KThCu2P2 (P-3m1) | r2SCAN meta-GGA | calculated E_gap 0.00 eV
IrMnO6Rh (P-31c) | HSE06 hybrid DFT | calculated E_gap 0.00 eV
12R-F6FeLiRb2 (R-3m) | HSE06 hybrid DFT | calculated E_gap 4.84 eV
C18H18SiSn (P-1) | HSE06 hybrid DFT | calculated E_gap 4.99 eV
Cl3CuIRb2 (Aea2) | HSE06 hybrid DFT | calculated E_gap 2.34 eV
Al3PdSr (Cmcm) | r2SCAN meta-GGA | calculated E_gap 0.00 eV
KLiMgO2 (C2/m) | r2SCAN meta-GGA | calculated E_gap 4.22 eV
Ag2Zn (P-62m) | r2SCAN meta-GGA | calculated E_gap 0.00 eV
Cs2Mo7O22 (C2/c) | HSE06 hybrid DFT | calculated E_gap 4.15 eV
melilite-type Be2O7SiY2 | HSE06 hybrid DFT | calculated E_gap 7.00 eV
CuLa2S5Sb (Ima2) | HSE06 hybrid DFT | calculated E_gap 2.39 eV [experimental value: band gap = 2.06 eV]
C10H13Cl3CoN4 (Cc) | HSE06 hybrid DFT | calculated E_gap 3.73 eV
Cr2K2S6U (C2/m) | HSE06 hybrid DFT | calculated E_gap 1.85 eV
YCoGa4 (Cmcm) | r2SCAN meta-GGA | calculated E_gap 0.00 eV
Yb2Pd2In (P4/mbm) | r2SCAN meta-GGA | calculated E_gap 0.00 eV
Br6Fr2MoNa (Fm-3m) | HSE06 hybrid DFT | calculated E_gap 3.09 eV